LC-ωPBE+SOC predicts that chalcopyrite CuGaSe2 has a calculated band gap of 5.73 eV. As measured, CuGaSe2 (I-42d) has a band gap of 1.67 eV (chalcopyrite, direct).

HSE06 predicts that trigonal VHf2S3Se3 (space group P3m1) (remark: doubtful) has a calculated band gap of 0.56 eV.

HSE06 predicts that PbGe2 (space group P-3m1) (on the lattice of SnGe2) has a calculated band gap of 0.00 eV.

HISS gives trigonal VTa4MoC6 (space group P-3m1) a calculated band gap of 0.00 eV.

HSE06 gives rhombohedral CsGeF3 (space group R3c) a calculated band gap of 5.49 eV.

HISS gives Cu3AsTe4 (space group I-42m) a calculated band gap of 0.00 eV.

GLLB-SC gives tetragonal MgIn2GeN4 (space group I-42m) (-1% (100) biaxial strain) a calculated band gap of 1.99 eV.

HSE06 gives scheelite-type CaMoO4 (space group I41/a) (-1.5% uniaxial strain along [110]) a calculated band gap of 5.03 eV. Experiment gives unstrained CaMoO4 (I41/a) a band gap of 3.87 eV (powder, optical band gap).

GW (G₀W₀@HSE06) predicts that Ba2InO3Br (space group P4/nmm) (-2% biaxial strain in the (001) plane) has a calculated band gap of 3.75 eV.

r²SCAN+SOC predicts that orthorhombic Ti3PtB4 (space group Pmmm) (lattice parameters set to V3PtB4 values) has a calculated band gap of 0.00 eV.

HSE06 gives Pd5Ge2Si3 (space group P4/mmm) a calculated band gap of 0.00 eV.

r²SCAN+D3(BJ) predicts that tetragonal Na5AuO2Te (space group P4/mmm) has a calculated band gap of 1.74 eV.

HSE06 predicts that Ti6RhNi (space group Pm-3) has a calculated band gap of 0.00 eV.

LDA (VWN) predicts that Ta2NbOs3Rh6 (space group C2/m) has a calculated band gap of 0.00 eV.

RS-DDH predicts that α-Ga2O3 has a calculated band gap of 5.36 eV. As measured, it has a band gap of 5.1 eV (α, corundum).

LDA gives tetragonal CrIrAu2 (space group P4/mmm) a calculated band gap of 0.00 eV.

r²SCAN+SOC predicts that monoclinic Ag2TiCrS4 (space group P2/m) (remark: doubtful) has a calculated band gap of 0.00 eV.

optB88-vdW predicts that cubic NbIrGe (space group F-43m) (lattice parameters set to NbIrSn values) has a calculated band gap of 0.65 eV.

r²SCAN+rVV10 gives orthorhombic ZrTi3Pb2O4 (space group Amm2) a calculated band gap of 0.00 eV.

M06-SX gives ilmenite-type LiNbO3 (+2% (11-20) biaxial strain) a calculated band gap of 6.17 eV. Measurements on unstrained LiNbO3 (trigonal, R3c) find a band gap of 4.2 eV (single crystal).

HSE06 predicts that tetragonal LaZnSi (space group P4/nmm) has a calculated band gap of 0.00 eV.

HSE06 gives rhombohedral NaRuF6 (space group R-3) (-1% (0001) biaxial strain) (remark: doubtful: it relaxed to a cell whose proportions differ from the given one's by over 8%) a calculated band gap of 3.77 eV.

HISS predicts that antiperovskite Sc3InN (space group Pm-3m) has a calculated band gap of 0.00 eV.

GW (G₀W₀@HSE06) gives tetragonal LiBSnO4 (space group I-4) a calculated band gap of 5.97 eV.

HSE06 predicts that monoclinic AsB3O6 (space group C2) has a calculated band gap of 6.16 eV.

vdW-DF3-opt1 predicts that hexagonal MoWN2 (space group P-6m2) has a calculated band gap of 0.00 eV.

HSE06 predicts that hexagonal KLiS (space group P-6m2) has a calculated band gap of 3.59 eV.

HISS gives tetragonal KPt2P2 (space group I4/mmm) a calculated band gap of 0.00 eV.

DD-r²SCANH gives tetragonal CdHgZn2S4 (space group I-42m) (lattice parameters set to MgHgZn2S4 values) a calculated band gap of 2.48 eV.

DD-PBE0 gives tetragonal Al5P2AsN2 (space group I-4m2) (at 3 GPa) a calculated band gap of 1.90 eV.

SCAN0 gives orthorhombic Si2CN4 (space group Aea2) (-0.5% (001) biaxial strain) a calculated band gap of 6.89 eV.

HSE06 predicts that tetragonal Pb2SrHf2O7 (space group I4/mmm) has a calculated band gap of 3.56 eV.